First-principles data

## ordered Hf0.25Zr0.75 in P63/mmc, hexagonal, -1.6% isotropic strain within the (0001) plane
PBEsol results
out-of-plane strain ε⊥ for the (0001) orientation: 1.315 %

## TiMoN2 in P-3m1, trigonal
PET-OMat-S (machine-learned potential) results
B0: 299 GPa

## Ta2CGe in R-3m
PET-MAD-S 1.6 (machine-learned potential) results
formation energy from the elements: -0.5 eV per atom

## PbSnPBi in R3m
LDA results
density of electronic states g(E) within roughly 0.2 eV on either side of the Fermi level: 0.363 states/eV per atom
average vF: 6.986 10⁵ m/s

## LaAsTe in Pnma, orthorhombic, +1.2% isotropic strain within the (001) plane
r2SCAN results
strain-induced change in total energy: 3.077 meV atom⁻¹
average in-plane stress (tensile positive): 1.433 GPa

## Ga2AlSb3 in I-4m2, tetragonal
PET-OMat-S (machine-learned potential) results
average volume per atom: 30 Å3/atom

## Zr7As4O8 in P-1, triclinic
SevenNet-l3i5 (machine-learned potential) results
remark: doubtful: it relaxed to a cell whose proportions differ from the given one's by over 8%; without LO-TO splitting
highest-frequency Γ mode without LO–TO splitting: 645 cm-1

## SnSi2Ge3 in P3m1, trigonal, -1.6% isotropic strain within the (11-20) plane
PBE results
strain-induced change in total energy: 5.591 meV atom⁻¹
average in-plane stress (tensile positive): -2.058 GPa

## CdSb (cadmium antimonide) in Pbca, orthorhombic
PW91 results
calculated bandgap: 0.0 eV
measured: band gap 0.45 eV (298 K)

## Cu2Mn2AsPb in P4mm, tetragonal
r2SCAN results
total magnetic moment per atom: 1.4 μB/atom

## B1 barium selenide
PBEsol results
me*: 0.40 m₀

## BaSrMn2O6 in P-6m2, hexagonal, ↑↓↑↓ spin stacking of (0001) planes
LDA+U results
total magnetic moment per atom: 0.0 μB/atom

## cubic niobium monocarbide
r2SCAN results
remark: doubtful: it includes the strain energy of another functional's geometry
formation energy from the elements: -0.7 eV per atom
measured: formation enthalpy -141 kJ/mol

## tetragonal rutile stannic oxide
GW (G0W0 from PBEsol) results
calculated bandgap: 2.6 eV
measured: band gap 3.5 eV (n-type electrode)

## ordered Hf0.5Ti0.5S2 in P21/m, monoclinic
SCAN results
me*: 0.51 m₀

## Ni (nickel)
PBE results
elastic stiffness coefficient c12: 156.6 GPa
elastic stiffness coefficient c44: 129.5 GPa
maximum local spin moment: 0.669 μB
Poisson's ratio from the Hill-averaged bulk and shear moduli: 0.292
vL (polycrystal): 5.999 km/s
transverse wave speed cT in a polycrystalline solid: 3.250 km/s
measured: C12 153 GPa (fcc), C44 124.7 GPa (single crystal, 293 K, adiabatic), ordered moment 0.6 μB (for Ni, reduced to saturation at 0 K), Poisson's ratio 0.31 (polycrystal, 295 K), longitudinal speed of sound 5600 m/s (298 K), transverse speed of sound 3 km/s (isotropic)